First-principles data

Crystal; Symmetry; Case; experiment; Theory; Result
palmierite-type V2Sr3O8; -; ε_biax = +3% in the (0001) plane; unstrained V2Sr3O8 (R-3m): a = 5.619, c = 20.105 Å (powder, 295 K, combined X-ray and neutron Rietveld refinement); HSE06; "cell length a 5.812 Å; unit cell dimension c 19.69 Å; density 4.260 g/cm3; average nearest-neighbor distance 1.878 Å; shortest Sr–X distance (X in the first shell) 2.397 Å; longest Sr–X distance (X = first-shell neighbor) 2.981 Å"
Sn4Si3; R3m, #160; ε_biax = +2% in the (0001) plane; -; r²SCAN; V/N 29.2 Å³ per atom